r2SCAN meta-GGA predicts that GeO8Zr3 (space group I-42m) (+1.6% uniaxial strain along [001]) has a calculated E_g of 4.62 eV.
PET-OMat-S (machine-learned potential) gives Co2Sb2Y (space group I4/mmm) a C44 of 29.70 GPa, a VRH Poisson's ratio of 0.345, a longitudinal wave speed c_L in a polycrystal of 4.326 km s⁻¹, an isotropic aggregate V_S of 2.105 km s⁻¹ and a Debye characteristic temperature from elastic data of 261.6 K.
HSE06 hybrid DFT predicts that Bi2Li2Th (space group P-3m1) (at 1 GPa) has an average volume per atom of 27.5 Å3/atom.
HSE06 hybrid DFT gives BaGaNi2 (space group P63/mmc) an average volume per atom of 20.8 Å3/atom.
DFT (PBEsol) gives Fe5Pt2Rh (space group I4/mmm) (+2% biaxial strain in the (001) plane) a DOS within ~0.2 eV of E_F of 1.224 states/eV per atom, a spin polarization near E_F of -29.77 %, a largest local spin magnetic moment μ_spin of 2.770 μB, a magnetocrystalline anisotropy per atom (positive favours an easy axis over an easy plane) of 1.060 meV per atom, a uniaxial magnetocrystalline anisotropy constant K_u (positive for easy axis) of 13.19 MJ/m³ and an orbital magnetic moment μ_L of the most magnetic species of 0.080 μB.
DFT-LDA predicts that BaCuOS (space group Pmmm) has a calculated E_g of 0.00 eV.
DFT (PBEsol) gives SeY (space group F-43m) an average volume per atom of 31.3 Å3/atom. As measured, SeY (Fm-3m) has a volume of 23.19 Å³/atom (diffraction).
r2SCAN meta-GGA predicts that MgV2O5 (space group Cmcm) (at 3 GPa) has a first-shell Mg bond distance (max.) of 2.242 Å and a volume strain ε_V of -2.562 %.